{"compound": "cubic F3KZn", "method": "DFT-PBEsol", "lowest optical phonon at the zone centre (negative if imaginary) [cm⁻¹]": 120.2, "mean electronic relative permittivity": 2.404, "long-wavelength refractive index (mean over directions)": 1.550, "birefringence (extraordinary less ordinary index)": 0.000, "experimental value": "electronic permittivity = 2.17 (single crystal, infrared reflectivity at room temperature), refractive index = 1.53 (at 589 nm)"}
{"compound": "C12H12N2Te2", "space_group": "P-1, No. 2", "system": "at 8 GPa", "method": "r2SCAN+D3(BJ)", "lowest optical phonon at the zone centre (negative if imaginary) [cm⁻¹]": 65.31}
{"compound": "Cu3Ta2", "space_group": "I4/mmm, No. 139", "method": "PET-OMat-S (machine-learned potential)", "lowest optical phonon at the zone centre (negative if imaginary) [cm⁻¹]": 83.57}
{"compound": "AsP2Sb3Sr2", "space_group": "P1, No. 1", "method": "PET-OMat-S (machine-learned potential)", "lowest optical phonon at the zone centre (negative if imaginary) [cm⁻¹]": 53.77}
{"compound": "AgInSc4Zn2", "space_group": "R-3m, No. 166", "method": "PET-OMat-S (machine-learned potential)", "lowest optical phonon at the zone centre (negative if imaginary) [cm⁻¹]": 67.54}
{"compound": "PuSi3", "space_group": "Pm-3m, No. 221", "method": "DFT-HSE06", "remark": "not the ground state; doubtful", "lowest optical phonon at the zone centre (negative if imaginary) [cm⁻¹]": 79.82}
{"compound": "Mo2Ta3W6", "space_group": "C2/m, No. 12", "method": "PET-OMat-S (machine-learned potential)", "lowest optical phonon at the zone centre (negative if imaginary) [cm⁻¹]": 57.87}
{"compound": "AsCa2H", "space_group": "P4/nmm, No. 129", "method": "PET-OMat-S (machine-learned potential)", "lowest optical phonon at the zone centre (negative if imaginary) [cm⁻¹]": 89.53}
{"compound": "TaTi5Pt2", "space_group": "P-4m2", "method": "DFT-PBEsol", "lowest optical phonon at the zone centre (negative if imaginary) [cm⁻¹]": 113.4}
{"compound": "CrFe4V", "space_group": "F-43m, No. 216", "method": "DFT-PBEsol", "remark": "doubtful", "lowest optical phonon at the zone centre (negative if imaginary) [cm⁻¹]": 49.70}
{"compound": "Co3Fe5Ti", "space_group": "Imm2, No. 44", "method": "SevenNet-l3i5 (machine-learned potential)", "lowest optical phonon at the zone centre (negative if imaginary) [cm⁻¹]": 91.52}
{"compound": "AgCu5P", "space_group": "P4/mmm, No. 123", "method": "MACE-MPA-0 (machine-learned potential)", "lowest optical phonon at the zone centre (negative if imaginary) [cm⁻¹]": 91.06}
{"compound": "BaBi2Ga2O7", "space_group": "R32, No. 155", "method": "MACE-MPA-0 (machine-learned potential)", "lowest optical phonon at the zone centre (negative if imaginary) [cm⁻¹]": -94.49}
{"compound": "Au2HgSiS2Se2", "space_group": "Fmm2", "method": "PET-OMat-S+D3(BJ) (machine-learned potential)", "lowest optical phonon at the zone centre (negative if imaginary) [cm⁻¹]": -34.70}
{"compound": "FePtPdNi", "space_group": "Pmm2", "method": "EAM (force field)", "lowest optical phonon at the zone centre (negative if imaginary) [cm⁻¹]": 69.64}
{"compound": "CsAl5S8", "space_group": "C2/m", "method": "MACE-MPA-0 (machine-learned potential)", "lowest optical phonon at the zone centre (negative if imaginary) [cm⁻¹]": 30.80}